Within GGA-PBEsol, Ce3TiSb5 (#193) is found to have a near-Fermi-level density of states (DOS, window half-width ≈ 0.4 eV) of 2.636 states/eV per atom, a spin polarisation in the vicinity of the Fermi level of 51.07 % and a maximum local spin moment of 0.589 Bohr magnetons. Measurements on it find an ordered moment of 2.15 μB (for Ce, the greatest amplitude in two coexisting magnetic phases, at 1.5 K, by neutron diffraction, on a powder). Within GGA-PBEsol, a substitutional Se impurity at the S site (site 2 of 6) in Cd2HgS3 (#8) (1 in 18) is found to have a ΔE_sub of 0.15 eV. Within HSE, a (110)-oriented surface of VNi2Zn (#123) (9.0 Å film) (remark: doubtful: it includes the strain energy of another functional's geometry) is found to have a surface energy γ of 2.23 J/m2. A neutral I vacancy (site 1 of 4) in CdI3 (C2) (32-atom cell, Cd-rich) was studied in WC (remark: doubtful: it includes the strain energy of another functional's geometry), where its E_f equals 1.25 eV. Within rVV10, a neutral B vacancy in VB2F8 (#12) (33-atom cell, from the pure elements) is found to have an E_f of 1.57 eV. Sr4IrO6 (R-3c) was studied in r2SCAN+rVV10, where its calculated maximum bandgap in the neighbourhood of the Fermi energy equals 2.457 eV and its calculated electronic gap between occupied and empty levels equals 0.000 eV. A substitutional Fe impurity at the Ru site in YbRu2Ge2 (#139) (1 in 10) was studied in GGA-PBEsol (remark: doubtful), where its near-Fermi-level density of states (DOS, window half-width ≈ 0.4 eV) equals 3.089 states/eV per atom and its net spin magnetisation per cell equals 2.224 Bohr magnetons. Within r²SCAN, Nb4NiPt (#99) is found to have a calculated Eg of 0.00 eV. A substitutional Rh impurity at the Ni site in B20 nickel monosilicide (#198) (1 in 16) was studied in r²SCAN, where its cell length a equals 4.479 Å, its doped-site bond distance d_avg, averaged over the 7 nearest neighbours equals 2.448 Å and its atomic volume change ΔΩ/Ω0 equals 0.989 %. The (110) surface of rock-salt SrS (Fm-3m) (8.4 Å film) was studied in MS2, where its calculated direct band gap equals 2.657 eV. Measurements on bulk SrS (NaCl type, Fm-3m) find a smallest direct gap of 4.83 eV (single crystal, 2 K, direct gap at X point). perovskite InCrO3 was studied in PBEsol+SOC (remark: not the ground state), where its maximum local spin moment equals 2.783 Bohr magnetons and its highest atom-resolved orbital moment mL in absolute value equals 0.030 Bohr magnetons. When it is measured, the ordered moment is 2.5 μB (for Cr, 1.5 K, neutron powder diffraction). Within HISS+SOC, a (010)-oriented surface of Ag2HgSiSe3Te (#8) (16.7 Å film) is found to have a calculated Eg of 1.77 eV. A sheet of SrPb2O2Cl2 (#12) (3 layers) was studied in r²SCAN, where its EA equals 3.18 eV. Hg3Zn3Se2Te4 (#8) was studied in OFR2, where its calculated electronic gap between occupied and empty levels equals 0.035 eV. Within rVV10, a sheet of YFeF6 (#12) (2 layers) is found to have an ionization potential of 8.42 eV. A sheet of Hf2ZrTi2S10 (#12) (2 layers) was studied in r2SCAN+D3(BJ), where its ionization potential equals 6.46 eV. Within r2SCAN+SOC, the (110) surface of ZrCu2Ga (Fm-3m) (8.7 Å film) is found to have a surface energy γ of 1.71 J/m2. Within HSE, W substituting for Hf in HfZrCTe (P-3m1) (1 in 8) is found to have a ΔE_sub of 2.97 eV. Within MS-B86bl, a neutral Sb-on-As antisite (site 1 of 2) in Ga7PAs2Sb4 (#44) (28-atom cell) is found to have a calculated maximum bandgap in the neighbourhood of the Fermi energy of 0.298 eV and a calculated electronic gap between occupied and empty levels of 0.298 eV. Within r2SCAN+SOC, a (11-20)-oriented surface of Ta2TiSiC4 (#156) (8.2 Å film) is found to have a near-Fermi-level density of states (DOS, window half-width ≈ 0.2 eV) of 0.372 states/eV per atom. A neutral Sb vacancy (site 2 of 3) in Cu11Sb3 (#6) (28-atom cell) was studied in r²SCAN, where its near-Fermi-level density of states (DOS, window half-width ≈ 0.4 eV) equals 0.296 states/eV per atom. Within r²SCAN, a substitutional Ge impurity at the Al site in Co2FeAl (#225) (1 in 8) is found to have a net spin magnetisation per cell of 41.03 Bohr magnetons and a maximum local spin moment of 2.977 Bohr magnetons. SrAgAl2Si (#44) was studied in HSE (remark: doubtful: it includes the strain energy of another functional's geometry), where its ΔHf equals -0.32 eV/atom. A (11-20)-oriented surface of potassium hexafluoroplatinate(V) (#148) (7.4 Å film) was studied in GGA-PBEsol, where its near-Fermi-level density of states (DOS, window half-width ≈ 0.2 eV) equals 1.613 states/eV per atom. Within r²SCAN, a (110)-oriented surface of Ir4Ni5 (#139) (11.0 Å film) is found to have a surface energy γ of 2.74 J/m2. A (010)-oriented surface of HfNb3C2N2 (#8) (7.7 Å film) was studied in r2SCAN+SOC, where its E_vac − EF equals 4.03 eV. Within GGA-PBEsol, Pd5Au2Cu (#139) is found to have a near-Fermi-level density of states (DOS, window half-width ≈ 0.4 eV) of 1.093 states/eV per atom, a Hill-averaged shear modulus GH of 58.28 GPa, a modulus of elasticity (Hill average) of 158.8 GPa, a c11 of 298.0 GPa, a c12 of 114.7 GPa and a c13 of 165.6 GPa. A (110) film of thorium monoselenide (about 10 Å thick, with La for the outermost Th) was studied in GGA-PBEsol, where its near-Fermi-level density of states (DOS, window half-width ≈ 0.2 eV) equals 0.737 states/eV per atom. A (11-20)-oriented surface of PdSnSe2 (#166) (3.9 Å film) was studied in r²SCAN, where its E_vac − EF equals 4.68 eV. 6R-tantalum diselenide was studied in DFT-LDA, where its near-Fermi-level density of states (DOS, window half-width ≈ 0.4 eV) equals 0.580 states/eV per atom. As substituting for P in H2MnP2O7 (C2/c) (1 in 8) was studied in r2SCAN+rVV10 (remark: doubtful: it includes the strain energy of another functional's geometry), where its ΔE_sub equals 3.97 eV. Within r²SCAN, a sheet of TaMoS3Se (#26) (1 layer) (remark: doubtful: it includes the strain energy of another functional's geometry) is found to have a ΔHf of -1.02 eV/atom.